Simulation summary

[r²SCAN] SrAl₂Si₂ (P3̄m1): bulk modulus = 64 GPa; vs measured: bulk modulus 64 GPa (alpha, trigonal CaAl2Si2-type, powder, 300 K, high-pressure synchrotron XRPD)
[r²SCAN] LiRuGe₄ (I4/mcm): bulk modulus = 94 GPa